First-principles data

Formula & Space group & System & expt. & Functional & Workfunction [eV] \\
\hline
Si$_3$Ti$_3$V$_2$ & P6$_3$/mcm & (21-30) surface plane & - & r2SCAN & 4.20 \\
LaMnSi & Pnma & (101) surface plane & LaMnSi (P4/nmm): work function 3.2 eV & r2SCAN & 2.53 \\
Mg$_3$Si$_2$ & P4/mbm & (201) surface plane & - & r2SCAN & 3.82 \\
HfN$_3$Sc$_2$ & Immm & (001) surface plane & - & r2SCAN & 1.97 \\
Ag$_6$Ba$_{12}$Na & Im-3 & (321) surface plane & - & r2SCAN & 2.40 \\
CSi$_3$Ta$_2$Zr$_3$ & P6$_3$/mcm & (10-10) surface plane & - & r2SCAN & 4.78 \\
N$_{10}$Pb$_6$Zr$_{15}$ & P-3m1 & (0001) surface plane & - & r2SCAN & 4.66 \\
ScHfVMo3C6 & P-6c2 & (11-20) surface & - & r2SCAN & 3.65 \\